9R-BaRuO3 in R-3m (-1.2% uniaxial strain along [11-20]) was studied in r2SCAN+SOC, where its volume equals 13.7 A^3/atom. In experiments on unstrained BaRuO3 (R-3m), the volume is 13.78 Å³/atom (diffraction). Within DFT (r2SCAN), Ta2CrTiMn2 in C2/m (remark: doubtful) is found to have a volume of 14.7 A^3/atom.